Computed values

In2PTe (P-3m1); r2SCAN+rVV10 with independent particles and HSE06's gap, where absorption reaches 1 per μm; absorption onset (α = 1 μm⁻¹) 1.45 eV
Ti₈O₅N₃F₈ (P4/mmm, no. 123); r2SCAN, from the Fermi surface; average Drude plasma frequency 3.38 eV
MgZn₅Be₄S₁₀ (Cm, no. 8), bands: hse06, direction: fastest, kelvin: 300, field: 100, length: 50; ensemble Monte Carlo (on r2SCAN's valleys corrected by HSE06); Monte Carlo electron mobility along the field 250 cm²/(V s)
Sr2HfNbO6 (P21/c); r2SCAN+rVV10; bulk modulus K 173 GPa
Cs₂CdGeTe₄(011) surface (Fddd, no. 70); r2SCAN+rVV10; specific surface energy 0.16 J/m2
LiAl₃V₂S₈ (Imm2, no. 44); r2SCAN (remark: the magnetic order is undecided); max. atomic moment 1.69 μ_B; magnetic polarization J 0.19 T; energy of the lowest non-ferromagnetic order relative to the ferromagnetic state 1 meV per magnetic atom
KAgAl2S4 (Pbca), temperature: 300; Boltzmann equation in PET-MAD, on a structure that the potential relaxed and DFT didn't; average phonon thermal conductivity at 300 K from Boltzmann transport with an ML potential 0.57 W/(m K); largest principal value of the lattice thermal conductivity tensor at 300 K (machine learning interatomic potential, phonon BTE) 0.68 W/(m K); smallest principal value of the MLIP-based BTE lattice thermal conductivity tensor at 300 K 0.48 W/(m K); anisotropy factor κ_lat(max)/κ_lat(min) at T = 300 K from the BTE with MLIP force constants 1.41; average lattice thermal conductivity without isotope scattering at 300 K from the Boltzmann transport equation with a machine-learned interatomic potential 0.57 W/(m K); average fractional linewidth Γ/ω at T = 300 K from the phonon BTE with an ML potential 7.13 %
RbTeO₃(110) surface (I4mm, no. 107); r2SCAN; specific surface energy 0.35 J/m2
Ga3OBr5 (P-1); r2SCAN+rVV10; ρ 4.00 g/cc; E_compound − E_competing phases 32 meV per atom; atomisation energy per atom 3.21 eV atom⁻¹
Ba₂CuAu (P6₃/mmc, no. 194); r2SCAN; bulk modulus K 19 GPa
In₃SnO₆ (Ia3̄, no. 206); r2SCAN+rVV10; atomic volume 13.3 Å³/atom
NaErO2 (R-3m); r2SCAN; E_form -3.12 eV atom⁻¹
Nb₂CN(101̄1) surface (P6₃/mmc, no. 194); r2SCAN; specific surface energy 2.16 J/m2
CsLu2TaO6 (C2/m); r2SCANh; computed minimum vertical gap between the valence and conduction bands 5.57 eV; ρ 6.32 g/cc; E_compound − E_competing phases 98 meV per atom
AlSiSb (Imm2, no. 44), temperature: 300; Boltzmann equation in PET-MAD, on a structure that the potential relaxed and DFT didn't; average phonon thermal conductivity at 300 K from Boltzmann transport with an ML potential 43.23 W/(m K); largest principal value of the lattice thermal conductivity tensor at 300 K (machine learning interatomic potential, phonon BTE) 49.03 W/(m K); smallest principal value of the MLIP-based BTE lattice thermal conductivity tensor at 300 K 39.16 W/(m K); anisotropy factor κ_lat(max)/κ_lat(min) at T = 300 K from the BTE with MLIP force constants 1.25; average lattice thermal conductivity without isotope scattering at 300 K from the Boltzmann transport equation with a machine-learned interatomic potential 44.64 W/(m K); average fractional linewidth Γ/ω at T = 300 K from the phonon BTE with an ML potential 0.45 %
Cu₂SCl (P3̄m1, no. 164); r2SCAN; bulk modulus K 32 GPa
rock-salt PbTe (Fm-3m); Boltzmann equation in r2SCAN+rVV10; proportion of κL due to wave-like phonon tunnelling at 300 K (Boltzmann equation, r2SCAN) 6.00 %; κL anisotropy (max/min) at 300 K from the r²SCAN phonon BTE 1.00; smallest principal value of the lattice thermal conductivity tensor at 300 K from the Boltzmann transport equation with r²SCAN 1.77 W/(m K); mean relative spectral width of the phonon modes at 300 K from Boltzmann transport theory at the r²SCAN level 5.30 %; directionally averaged lattice thermal conductivity κL at 300 K from the r2SCAN phonon BTE 1.77 W/(m K) [experiment: thermal conductivity = 2.5 W/(m K) (300 K)]
CuGaTeSe (Cc, no. 9), temperature: 300; r2SCAN+rVV10; c-axis lattice thermal conductivity at 300 K from the Boltzmann transport equation with r2SCAN 9.19 W/(m K)
PbBiZrNbO7 (P41), (112) surface; r2SCAN; specific surface energy 0.84 J/m2
PbP (Pmma); r2SCAN; transport spin polarization (negative if minority spins dominate) 0.00 %; minimum plasma frequency over all directions 4.79 eV; free-carrier plasma frequency along the direction where it is highest 6.10 eV; ρ0λ 19.3 10⁻¹⁶ Ω m²; (ρλ)_min (best transport axis) 15.6 10⁻¹⁶ Ω m²; product of bulk resistivity and mean free path along the least favourable axis 24.8 10⁻¹⁶ Ω m²
PtSnS₃ (R3̄, no. 148); r2SCAN+rVV10; total magnetic moment per atom 0.00 μB/atom
Pd3PtI4Br4 (P21); r2SCAN; atomic volume 32.2 Å³/atom
Cu₄MoO₅ (I4̄, no. 82); a fit to the RPA's screening (on r2SCAN's bands); inverse screening length μ 1.32 Å⁻¹
NaInBr2 (I41/amd); HSE06+D3; computed minimum vertical gap between the valence and conduction bands 2.25 eV; computed band gap with SOC 2.21 eV; ρ 4.05 g/cc; E_compound − E_competing phases 70 meV per atom
epsilon-Ti2N (P42/mnm); r2SCAN; modulus of rigidity 123 GPa; Young's modulus E 310 GPa
Pd₅CuZn₃ (P3̄1m, no. 162); r2SCAN; total magnetic moment per atom 0.00 μB/atom
La₄Rh₆O₁₉ (I23, no. 197), double counting: following, bands: r2scan, kelvin: 600; r2SCAN+DMFT at 600 K; relative change in resistivity for a tenfold reduction in the assumed scattering rate 38 %; κel (DMFT, PM phase, T = 600 K) 2.2 W/(m K)
Ni₂O₃ (P2/m, no. 10); r2SCAN+U; E_form -0.92 eV atom⁻¹ [experiment: Ni2O3 (phase not stated): formation enthalpy = -489.5 kJ/mol]
In₃O₄ (Fd3̄m, no. 227); r2SCAN; ρ 6.82 g/cc; E_compound − E_competing phases 116 meV per atom; atomisation energy per atom 4.28 eV atom⁻¹; D(EF) 0.19 per eV per atom
Li₆Os₈Rh₇ (P3̄m1, no. 164); r2SCAN; E_form -0.07 eV atom⁻¹
BeSi2CN2 (I-4m2), temperature: 300, grain: 20; r2SCAN; r2SCAN Boltzmann-transport lattice thermal conductivity κl along the best-conducting direction at 300 K 279.48 W/(m K); direction-averaged phonon thermal conductivity of the isotopically pure crystal at 300 K from the Boltzmann transport equation with r2SCAN 245.98 W/(m K); 4-phonon to total scattering rate ratio for heat-carrying modes (phonon BTE, r2SCAN, 300 K) 2.0 %; phonon mean free path at 50% cumulative lattice thermal conductivity at 300 K (BTE, r2SCAN) 160.9 nm; lattice thermal conductivity along the a axis at 300 K from the Boltzmann transport equation with r2SCAN 279.48 W/(m K); κL along b at 300 K (r2SCAN, phonon BTE) 279.48 W/(m K)
Al₂TiO₅ (C2/m, no. 12); r2SCAN; ρ 3.68 g/cc; atomisation energy per atom 6.40 eV atom⁻¹ [experiment: Al2TiO5 (orthorhombic, Cmcm): density = 3.67 g/cm³ (298 K)]